{"formula": "KLaRhO3", "sg": "C2/m", "xc": "r²SCAN", "density of states at the Fermi energy [per eV per atom]": 0.15, "unenhanced Sommerfeld coefficient γ [mJ/(mol K²)]": 2.16}
{"formula": "LaCeZn2As2O2", "sg": "P4mm", "xc": "r²SCAN", "principal EFG component V_zz at the La site [×10²¹ V/m²]": 8.42, "η_Q(La)": 0.08, "La NQCC (absolute value) [MHz]": 42.0, "highest ν_NQR(La) [MHz]": 8.98, "principal EFG component V_zz at the Zn site [×10²¹ V/m²]": -0.79, "η_Q(Zn)": 0.53}
{"formula": "Ag3CoF7", "sg": "P1", "xc": "HSE", "theoretical electronic band gap [eV]": 1.28}
{"formula": "NaB3H8", "sg": "Pmn21", "case": "holes in the valence band", "xc": "HSE06 + spin-orbit coupling", "Seebeck coefficient at 300 K and a carrier concentration of 1e+18 cm⁻³ [μV K⁻¹]": 680, "Seebeck coefficient at 300 K and a carrier concentration of 1e+19 cm⁻³ [μV K⁻¹]": 482, "Seebeck coefficient at 300 K and a carrier concentration of 1e+20 cm⁻³ [μV K⁻¹]": 285, "Seebeck coefficient at 300 K and a carrier concentration of 1e+21 cm⁻³ [μV K⁻¹]": 104}
{"formula": "Pb2HgNpO8", "sg": "Cmmm", "xc": "r²SCAN", "principal EFG component V_zz at the Hg site [×10²¹ V/m²]": -17.5, "η_Q(Hg)": 0.96, "Hg NQCC (absolute value) [MHz]": 164, "highest ν_NQR(Hg) [MHz]": 93.9}
{"formula": "Rh2Au2Zn3", "sg": "R-3m", "case": "197Au Mössbauer spectrum", "xc": "r²SCAN", "ΔE_Q(Au) [mm/s]": 0.09, "principal EFG component V_zz at the Au site [×10²¹ V/m²]": 0.84, "η_Q(Au)": 0.00}
{"formula": "Ti2Pd3Au", "sg": "P4mm", "xc": "r²SCAN", "principal EFG component V_zz at the Au site [×10²¹ V/m²]": -18.9, "η_Q(Au)": 0.00, "Au NQCC (absolute value) [MHz]": 250, "highest ν_NQR(Au) [MHz]": 125}
{"formula": "BaCrN3", "sg": "Cmcm", "xc": "r2SCAN + spin-orbit coupling", "magnetocrystalline anisotropy coefficient [MJ/m³]": 0.045, "magnetic anisotropy energy (MAE) [meV per magnetic atom]": 0.022}
{"formula": "EuPdGa3", "sg": "Cmcm", "xc": "r2SCAN+U", "Néel temperature T_N [K]": 31, "mean-field transition temperature T_MF [K]": 36, "width of the magnon spectrum [meV]": 3.1, "maximum spin wave speed c_max [km s⁻¹]": 1.9, "slowest spin-wave velocity v_sw [km s⁻¹]": 1.6, "measured": "Néel temperature = 23 K (by magnetic susceptibility)"}
{"formula": "YAuZn3", "sg": "P21/m", "case": "197Au Mössbauer spectrum", "xc": "r²SCAN", "ΔE_Q(Au) [mm/s]": 1.36, "principal EFG component V_zz at the Au site [×10²¹ V/m²]": 11.7, "η_Q(Au)": 0.80}
{"formula": "beta-Li3PO4", "sg": "Pmn21", "xc": "r²SCAN", "rms displacement u_rms of Li along [100] at T = 298 K [Å]": 0.102, "Li rms displacement from equilibrium along b, ⟨u_b²⟩^(1/2), at 298 K [Å]": 0.102, "r.m.s. amplitude of thermal vibration of Li along the c-axis at T = 298 K [Å]": 0.107, "rms displacement u_rms of P along [100] at T = 298 K [Å]": 0.069, "P rms displacement from equilibrium along b, ⟨u_b²⟩^(1/2), at 298 K [Å]": 0.068, "r.m.s. amplitude of thermal vibration of P along the c-axis at T = 298 K [Å]": 0.068}
{"formula": "Sr2LaWN4", "sg": "Pmn21", "xc": "r²SCAN", "net spin moment [μB per atom]": 0.00}
{"formula": "3R-GaSe", "case": "vacant selenium site, Wyckoff position 3a (0, 0, 0.48)", "xc": "r2SCAN+rVV10 with HSE06 band edges", "remark": "further charges may be stable", "FWHM at 300 K of the luminescence from hole capture by a centre of charge -1 [eV]": 0.34}
{"formula": "ZrHg2In", "sg": "P4/mmm", "xc": "r²SCAN", "principal EFG component V_zz at the Hg site [×10²¹ V/m²]": 23.8, "η_Q(Hg)": 0.24}
{"formula": "La3YO6", "sg": "R-3", "xc": "GW (G0W0@r2SCAN)", "theoretical electronic band gap [eV]": 5.78}
{"formula": "Y2VGa6", "sg": "P-3m1", "xc": "r2SCAN + spin-orbit coupling", "m_orb(V) for M ∥ [0.50 1 0.03] [Bohr magnetons]": -0.049, "m_orb(V) for M ∥ [−0.02 −0.04 1] [Bohr magnetons]": -0.046}
{"formula": "Mg2IrSi2", "sg": "P4/mbm", "xc": "r²SCAN", "principal EFG component V_zz at the Ir site [×10²¹ V/m²]": 40.4, "η_Q(Ir)": 0.00}
{"formula": "a-Se64Sb14Te13S9", "xc": "r2SCAN with HSE06's shift", "theoretical Tauc gap [eV]": 1.247, "refractive index (1550 nm)": 2.992}
{"formula": "Cu3VTe3S", "sg": "R3m", "case": "hydrogen in an interstitial position", "xc": "HSE", "acceptor level (−/0) above E_v [eV]": 0.85, "acceptor level (−/0) below E_c [eV]": 0.20}
{"formula": "SrZnPu2N4", "sg": "Cmcm", "xc": "r²SCAN", "site-resolved magnetic moment (Pu) [Bohr magnetons]": 3.67}
{"formula": "amorphous Zr0.7Y0.3 alloy", "xc": "r²SCAN", "remark": "a learned potential made the glass", "Young's modulus [GPa]": 48.573}
{"formula": "La4IrSn2", "sg": "C2/m", "case": "193Ir Mössbauer spectrum", "xc": "r²SCAN", "ΔE_Q(Ir) [mm/s]": 7.17, "principal EFG component V_zz at the Ir site [×10²¹ V/m²]": 46.1, "η_Q(Ir)": 0.22}
{"formula": "Ir3Zn", "sg": "Imm2", "xc": "r²SCAN", "spectral width of the hyperbolic regime [eV]": 0.00}
{"formula": "MgMoTeO6", "sg": "P21212", "case": "hydrogen in an interstitial position", "xc": "r2SCAN+rVV10 with HSE06 band edges", "acceptor level (−/0) above E_v [eV]": 3.90, "acceptor level (−/0) below E_c [eV]": 0.29}